Cu2HgIn2S5 (No. 8), (0 1 0) facet, 3.9 Å thick film
functional: r2SCAN+rVV10
electron affinity: 4.0 eV

Al2C4TaTi (No. 12), (0 1 0) facet, 6.2 Å thick film
functional: r²SCAN
computed E_gap: 0.2 eV

Pd14CuBi (Amm2), neutral Pd vacancy (site 3 of 7), 32-atom cell
functional: r2SCAN+SOC
density of electronic states g(E) within roughly 0.4 eV on either side of the Fermi level: 1.248 states/eV per atom

In2N3Sc (No. 71), neutral Sc antisite on the In site (Sc(In)), pure-element reservoirs, 30-atom supercell
functional: MS-B86bl
remark: doubtful: it includes the strain energy of another functional's geometry
E_f: -4.6 eV

CsTiSeS2 (P-1), (110) surface, 13.7 Å film
functional: LDA
remark: doubtful: it includes the strain energy of another functional's geometry
surface energy per unit area: 0.7 J m⁻²

InNiY2, thin film exposing the (110) face, film thickness ~7 Å, plane indexed on the ordered lattice, Al replacing the outermost In atoms
functional: GGA-PBEsol
work function: 3.3 eV

Co7Ge6Ti4 (No. 229), neutral Ti antisite on the Co site (Ti(Co)) (4-fold site), supercell size: 34 atoms
functional: GGA-PBEsol
density of electronic states g(E) within roughly 0.4 eV on either side of the Fermi level: 0.747 states/eV per atom
spin polarisation of the electronic states near the Fermi level: 1.53 %
net spin magnetisation per cell: 1.228 μB
largest local magnetic moment (spin contribution): 0.292 μB

AuCu5 (Cmmm), neutral Cu vacancy (site 1 of 3), 36-atom cell
functional: GGA-PBEsol
density of electronic states g(E) within roughly 0.4 eV on either side of the Fermi level: 0.301 states/eV per atom

Ga5InSe5Te, neutral Ga-site vacancy (V(Ga)) (site 4 of 5) in a sheet, supercell size: 36 atoms
functional: HISS
remark: doubtful
electron affinity: 5.5 eV

Al2MgO4 spinel (No. 227)
functional: LDA
mean atomic volume: 9 Å^3/atom
expt.: volume 9.87 Å³/atom (diffraction)

ordered In0.625Ga0.375Te0.25Se0.75 (No. 8), two-dimensional (2D) nanosheet, 2 ML
functional: r2SCAN+D3(BJ)
remark: doubtful
IP: 5.7 eV

InSn5Ge6Si4 (P1), middle pair
functional: HSE
computed electronic gap between occupied and empty levels: 0.000 eV

Ag8Au3 (No. 12), (1 0 0) facet, 8.7 Å thick film
functional: HSE
remark: doubtful
density of electronic states g(E) within roughly 0.2 eV on either side of the Fermi level: 0.229 states/eV per atom

GaMg4Sn3 (No. 123), neutral Ga antisite on the Mg site (Ga(Mg)) (13-fold site), pure-element reservoirs, 32-atom supercell
functional: r²SCAN
E_f: 0.6 eV

F6SrTe (No. 12), (1 0 0) facet, 13.4 Å thick film
functional: TASK
IP: 7.0 eV

Ga3In3STe5 (No. 8), two-dimensional (2D) nanosheet, 2 ML
functional: rVV10
remark: doubtful
IP: 5.1 eV